DFT results

Compound & Space group & System & Functional & Remark & Result & lab value \\
\hline
beta-MnS & F-43m & - & vdW-DF-cx & - & formation energy -0.61 eV/atom & formation enthalpy -47.6 kcal/mol (β, sphalerite, 298 K) \\
Th3P4-type La$_{3}$S$_{4}$ & - & - & r²SCAN0 & - & lattice constant a 8.739 Å & a = 8.724 Å (single crystal, 300 K) \\
Y$_{3}$Al$_{5}$O$_{12}$ garnet & - & - & PBEsol & - & isotropic shear modulus 106 GPa; isotropic Young's modulus 266 GPa; isotropic Poisson's ratio 0.254; elastic constant C11 320 GPa; elastic constant C12 111 GPa; elastic constant C13 111 GPa & shear modulus 114 GPa (garnet), Young's modulus 282 GPa, Poisson's ratio 0.25 (garnet, single crystal, laser rod material), C11 328.1 GPa (single crystal), C12 106.4 GPa (cubic, single crystal, 298 K) \\
Ag$_{5}$IO$_{6}$ & R$\bar{3}$c & - & RPBE & - & volume 15.2 Å³/atom & volume 13.63 Å³/atom (diffraction) \\
barium hexaferrite (BaFe$_{12}$O$_{19}$) & - & DFT+U geometry obtained with the r2SCAN functional & r²SCANh & - & calculated band gap 2.22 eV & - \\
LuCo$_{3}$ & R$\bar{3}$m & - & PBEsol & - & lattice constant a 4.842 Å; lattice constant c 23.738 Å & a = 4.955, c = 24.101 Å (PuNi3 type, X-ray diffraction) \\
α-GaF$_{3}$ & - & - & BEEF-vdW & - & volume 12.5 Å³/atom & volume 11.77 Å³/atom (293 K, diffraction) \\
kotoite-type Ni$_{3}$(BO$_{3}$)$_{2}$ & - & - & HSE06+D3 & D3 may have made this false & calculated band gap 4.92 eV & - \\
B2 YIr & Pm$\bar{3}$m & - & r2SCAN & - & volume 19.9 Å³/atom & volume 19.65 Å³/atom (diffraction) \\
cubic Heusler Ni$_{2}$MnGa & - & - & r²SCANh & - & volume 12.3 Å³/atom & - \\
FeGe(OH)$_{6}$ & P1 & - & BLYP & - & volume 8.1 Å³/atom & - \\
KV$_{2}$O$_{4}$(IO$_{3}$)$_{3}$ & Ima2 & - & optB86b-vdW & - & formation energy -1.32 eV/atom & - \\